compound & symmetry & case & expt. & functional & remark & result \\
\hline
C$_6$H$_{18}$Cr$_2$N$_{12}$ & R$\bar{3}$ & at 2 GPa & - & r2SCAN & - & largest local magnetic moment (spin contribution) 2.683 μ_B \\
alpha-KrF$_2$ & I4/mmm & at 2 GPa & - & SevenNet-l3i5+D3(BJ) (machine-learned potential) & - & V/N 18.0 Å³ per atom \\
Hg$_3$AsCl$_3$ & Pm & - & - & optB88-vdW & - & formation energy per atom -0.46 eV atom⁻¹ \\
Pt$_2$Ga$_2$Sn & P$\bar{3}$m1 & - & - & LDA & - & DOS within ~0.2 eV of E$_F$ 0.267 states/eV per atom \\
C$_{13}$H$_{10}$N$_4$S$_5$ & C2 & - & - & rVV10 & - & V/N 12.3 Å³ per atom \\
Rb2InBiBr6 & Fm-3m & on the lattice of Rb2InBiI6 & - & r2SCAN & - & onset energy of strong light absorption (abs. coeff. 10/μm) 2.631 eV; reflectance at 589 nm 17.14 %; index of refraction n for 589 nm light 2.407; extinction coefficient κ (λ = 589 nm) 0.115; index of refraction n for 193 nm light 1.296; extinction coefficient κ (λ = 193 nm) 0.372 \\
Al$_5$GaSb$_5$As & P1 & - & - & r2SCAN & - & harmonic average of the effective mass of holes over crystal directions 0.209 m₀ \\
SnSi2O6 & C222 & at 5 GPa & - & PBEsol & doubtful & harmonic average of the effective mass of holes over crystal directions 1.672 m₀ \\
Li$_2$CoCrO$_4$ & C2/m & - & - & PBEsol & - & harmonic average of the effective mass of holes over crystal directions 2.690 m₀; largest local magnetic moment (spin contribution) 2.586 μ_B \\
OsIn3 & P42/mnm & - & - & PET-OMAD-S (machine-learned potential) & - & V/N 22.2 Å³ per atom \\
KHCl2 & P21/m & on the lattice of TlHCl2 & - & DD-RSH-CAM & - & calculated energy gap 9.06 eV \\
Mo$_2$C & Pbcn & - & - & OFR2 & - & DOS within ~0.4 eV of E$_F$ 0.573 states/eV per atom \\
Ag$_3$PS$_4$ & I$\bar{4}$2m & -1% biaxial strain in the (001) plane & unstrained Ag3PS4 (Pmn21): volume = 21.32 Å³/atom (diffraction) & PBEsol+D3 & - & V/N 20.4 Å³ per atom \\
ScHfAu4Si2 & Amm2 & - & - & vdW-DF3-opt2 & - & formation energy per atom -0.48 eV atom⁻¹ \\
Ag$_2$TeCl$_6$ & R$\bar{3}$ & +0.5% biaxial strain in the (11-20) plane & - & HSE06+D3(BJ) & - & calculated energy gap 3.48 eV \\
hexagonal C$_2$InSiTi$_4$ & P$\bar{6}$m2 & - & - & PET-OMAD-S (machine-learned potential) & - & modulus of rigidity (Hill average) 99.31 GPa; VRH-averaged elastic modulus E 241.9 GPa; c$_{11}$ 272.5 GPa; c$_{12}$ 79.74 GPa; c$_{13}$ 78.09 GPa; c$_{33}$ 270.8 GPa \\
Al$_5$N$_3$Sb$_2$ & I4/mmm & - & - & r2SCAN & - & volumetric mass density 4.482 g/cm3; mean distance to the closest neighbouring atom 2.192 Å; cell length a 2.807 Å; unit-cell parameter c 39.54 Å; avg. NN distance at the Sb site (4 neighbors) 2.807 Å \\
SnGe$_2$C$_3$Si$_2$ & P1 & -1.2% biaxial strain in the (001) plane & - & PET-OMat-S (machine-learned potential) & - & V/N 14.4 Å³ per atom \\
Ca$_2$BiI & R$\bar{3}$m & on the lattice of Sr2BiI & - & PBEsol & - & m$_e$* 0.16 m₀ \\
Al$_2$SeSCl$_2$ & Pm & -1.2% uniaxial strain along [010] & - & r²SCAN+D3(BJ) & - & onset energy of strong light absorption (abs. coeff. 10/μm) 5.012 eV; reflectance at 589 nm 12.23 %; index of refraction n for 589 nm light 2.076; extinction coefficient κ (λ = 589 nm) 0.000; index of refraction n for 193 nm light 2.776; extinction coefficient κ (λ = 193 nm) 1.573 \\
MgCd$_7$S$_4$Se$_4$ & P3m1 & - & - & PBEsol & - & calculated energy gap 0.69 eV \\
TiHfZrTaSe$_8$ & Cm & - & - & r²SCAN+D3(BJ) & - & DOS within ~0.4 eV of E$_F$ 0.342 states/eV per atom \\
YScGa$_6$ & P4/mmm & - & - & PET-MAD-S 1.6 (machine-learned potential) & - & modulus of rigidity (Hill average) 45.62 GPa; VRH-averaged elastic modulus E 109.9 GPa; c$_{11}$ 126.5 GPa; c$_{12}$ 29.61 GPa; c$_{13}$ 30.02 GPa; c$_{33}$ 125.4 GPa \\
Cu$_2$SnS$_2$Te & Imm2 & - & - & PBE0 & - & calculated direct band gap 1.475 eV \\